First-principles data

## Fe5 Sn1 (10-10) surface in P-3m1, 14.2 Å slab
HSE06 results
density of states within about 0.2 eV of the Fermi level: 0.256 states/eV per atom
spin polarisation near the Fermi level: -12.22 %
largest spin moment on one atom: 3.077 μB

## BaMgH4 in Cmcm, (110) surface, 3.9 Å film
PBEsol results
ionization energy: 4.7 eV

## orthorhombic mercury(II) oxide, Fe on the Hg site, 1 out of 16
HISS results
remark: doubtful: the moment doesn't fit the electron count, so bands are partly filled on this k-mesh
theoretical widest gap near the Fermi level: 2.210 eV
theoretical gap between filled and empty levels: 0.000 eV
net spin moment of the cell: 4.25 μB
largest spin moment on one atom: 3.984 μB
measured: undoped HgO (Pnma): band gap 2.2 eV

## Cs2PtH4 in P42/mnm, Ag substituting for Pt, 1 in 4
PET-OMat-S+D3(BJ) (machine-learned potential) results
substitution energy: 2.7 eV

## Cr1 N4 Ti3 (11-20) surface in R-3m, 5.9 Å slab
PBEsol results
remark: doubtful: the result may have an error that comes from the set-up or the analysis
largest spin moment on one atom: 1.608 μB

## Au3 In3 S3 Se2 Te1 in Cm
HSE06 results
theoretical band gap: 0.0 eV

## Au1 Cs2 H5 in I4mm
TASK results
hole mass (harmonic mean over directions): 1.956 m_e

## Cu8 Ga1 Si2 in Immm
r²SCAN results
volume: 12 Å³ per atom

## Co1 Ir1 Mg2 Sn2 in P-4m2
PBEsol results
volume: 19 Å³ per atom

## dicalcium cuprate in Immm, Te on the Ca site, 1 out of 10
HSE06 results
density of states within about 0.4 eV of the Fermi level: 0.121 states/eV per atom

## Y5GeTe4 in I4/m
OFR2 results
density of states within about 0.2 eV of the Fermi level: 0.525 states/eV per atom

## Cu1 Ga2 Zr6 in P31m, Ge on the Ga site, 1 out of 12
LDA results
density of states within about 0.4 eV of the Fermi level: 1.158 states/eV per atom

## Al4 Co5 Ru1 Ti1 W1 in Pmmm
BEEF-vdW results
remark: doubtful: it includes the strain energy of another functional's geometry
formation energy: -0.4 eV per atom

## Au1 Co1 In3 in P3m1, neutral Co-on-In antisite (8-fold site), 30-atom host supercell, chemical potentials taken from the elemental phases
r²SCAN results
remark: doubtful: the cells may be in different spin or electronic states, so their differences needn't come from the stated change
formation energy: 1.2 eV

## Cl6 Cs1 I1 in R-3m
PBEsol results
elastic constant C13: 4.03 GPa
elastic constant C33: 25.12 GPa
elastic constant C44: 2.11 GPa
Poisson's ratio (Hill average): 0.313
longitudinal speed of sound in a polycrystal: 1.972 km/s
transverse speed of sound in a polycrystal: 1.028 km/s

## Ag2CdSiS4 in Pmn21, Cr substituting for Cd, 1 in 4
DD-PBE0 results
theoretical widest gap near the Fermi level: 2.012 eV
theoretical gap between filled and empty levels: 2.012 eV
net spin moment of the cell: 4 μB
largest spin moment on one atom: 3.514 μB
measured: undoped Ag2CdSiS4 (Pmn21): band gap 2.56 eV (powder, diffuse reflectance)